- RhLaBC (space group #129): r²SCAN volume 14.8 Å3/atom
- CuAuPtFe (space group #119): SevenNet-l3i5 (machine-learned potential) volume 14.6 Å3/atom
- Fe₃W (space group #63): PBEsol volume 12.0 Å3/atom
- InPtBaGe₂ (space group #107): PBEsol volume 22.9 Å3/atom
- NbTaLi₂O₄ (space group #187), 3 + 3 superlattice: r²SCAN volume 9.5 Å3/atom
- CuRbC₂ (space group #131): PET-OMat-S (machine-learned potential) volume 25.7 Å3/atom [experiment: volume = 25.13 Å³/atom (diffraction)]
- LiNi₃ (space group #221): r²SCAN volume 10.6 Å3/atom
- Ir₅Co₅W₂ (space group #51), 2 + 2 superlattice: SevenNet-0 (machine-learned potential) volume 13.4 Å3/atom
- FeScSiSe (space group #12), 2 + 2 superlattice: PBEsol volume 16.3 Å3/atom
- SrLaRh (space group Cmcm): SevenNet-l3i5 (machine-learned potential) volume 33.3 Å3/atom
- Cu3Ni3C2 (space group R-3), 2 + 2 superlattice: r²SCAN volume 10.3 Å3/atom
- RhIn2 (space group P4/mmm): vdW-DF-cx volume 21.3 Å3/atom